Calculated properties

r²SCAN+rVV10 predicts that InSe (indium(II) selenide) (R-3m) has an E_f of -0.65 eV per atom. Experimentally, InSe (R3m) has a formation enthalpy of -118 kJ/mol (at 298 K).
an optimally tuned hybrid with spin-orbit coupling predicts that Zn4Be6Ge3Si7N20 (Pm) has a calculated band gap Eg of 5.31 eV.
r2SCAN predicts that the (10-11) surface of Zn4Ti3Ge3O16 (R32) (remark: may be polar) has a surface energy σ of 1.73 J/m².
HSE06 predicts that Mg4ZnO5 (C2/m) has a calculated band gap Eg of 5.54 eV.
PBEsol gives LiCo2Ni6Ga9As2 (P2/m) a theoretical density of 7.75 g/cm³, a signed distance to the hull of all other phases (positive above) of 81 meV/atom and a DOS(EF) of 0.32 per eV per atom.
r2SCAN predicts that okayamalite (Ca2SiB2O7) has a shear modulus G of 94 GPa and a modulus of elasticity of 235 GPa.
HSE06 gives Ag2CuPS4 (P-42m) a V/N of 20.4 A^3/atom.
r2SCAN predicts that the (0001) surface of Zr4GaSb (P-6m2) has a surface energy σ of 1.55 J/m².